First-principles data

1. CsAgCdSe2 (space group I-4m2): mTASK electron effective mass m* 0.32 m_e
2. Ba2CuFeO3S (space group P4/nmm): DFT-r2SCAN reflectivity at 589 nm 20.35 %, n at 589 nm 2.635, 589 nm extinction coefficient 0.140, n at 193 nm 2.034, 193 nm extinction coefficient 0.905
3. BaO$_6$SrZr$_2$ (space group No. 38), -2% biaxial strain in the (100) plane: DFT-PBEsol (remark: doubtful: the result may have an error that comes from the set-up or the analysis) electron effective mass m* 0.48 m_e
4. SrAs2Se3S (space group P1), P1 order with 41% unlike pairs: DFT (LDA) (remark: doubtful: it includes the strain energy of another functional's geometry) E − E(P1 order, 54% unlike pairs) 7.258 meV atom⁻¹
5. Ag2AlBO4 (space group I-4): AK13 one-third of the trace of the high-frequency dielectric tensor 3.771, zero-frequency electronic refractive index (directional average) 1.942, n$_e$ − n$_o$ -0.017
6. As$_5$GaIn$_5$N (space group No. 8), at 6 GPa: DFT (LDA) mean density of states in a window of roughly ±0.4 eV centred on E$_F$ 0.115 states/eV per atom
7. As$_3$Ba$_2$Pd$_2$Pt$_2$ (space group No. 119), on the lattice of Ba2Pt2Pd2P3: DFT-PBEsol Voigt–Reuss–Hill shear modulus 43.31 GPa, Hill Young's modulus E$_H$ 118.6 GPa, elastic modulus C$_{11}$ 200.6 GPa, elastic modulus C$_{12}$ 116.4 GPa, elastic modulus C$_{13}$ 125.6 GPa, elastic modulus C$_{33}$ 233.2 GPa
8. UPd2Si2 (space group I4/mmm): DFT-PBEsol density ρ 10.28 g cm⁻³, avg. NN distance r$_{NN}$ 2.506 angstrom, lattice constant a 3.999 angstrom, cell parameter along the c axis 10.24 angstrom, avg. NN distance at the Pd site (4 neighbors) 2.450 angstrom [expt.: a = 4.097 Å]
9. Cu$_5$IrNi (space group No. 8): DFT-HSE06 mean density of states in a window of roughly ±0.2 eV centred on E$_F$ 0.372 states/eV per atom
10. ordered Ga$_{0.875}$Al$_{0.125}$N (space group No. 8), at 4 GPa: CHGNet 0.3.0 (machine-learned potential) average volume per atom 11.3 Å3/atom
11. GaAl2P3 (space group Cc), +2% uniaxial strain along [100]: DFT-HSE06 electron effective mass m* 0.33 m_e
12. AgZn$_5$ (space group No. 65), -2.4% biaxial strain in the (001) plane: DFT-PBEsol computed band gap 0.00 eV
13. K$_3$O$_4$Sb (space group No. 44): HSE06+BSE E$_B$ of the lowest-lying direct exciton 1.748 eV, energy of the first bright exciton 2.849 eV
14. GeSe$_{10}$W$_4$ (space group No. 164): rev-vdW-DF2 mean density of states in a window of roughly ±0.4 eV centred on E$_F$ 0.467 states/eV per atom
15. CH$_3$F$_2$NOS (space group No. 2): r2SCAN+D3(BJ) electron effective mass m* 1.07 m_e
16. KC2N2I (space group C2/m), -1% uniaxial strain along [010]: DFT-PBEsol computed min. direct gap 4.542 eV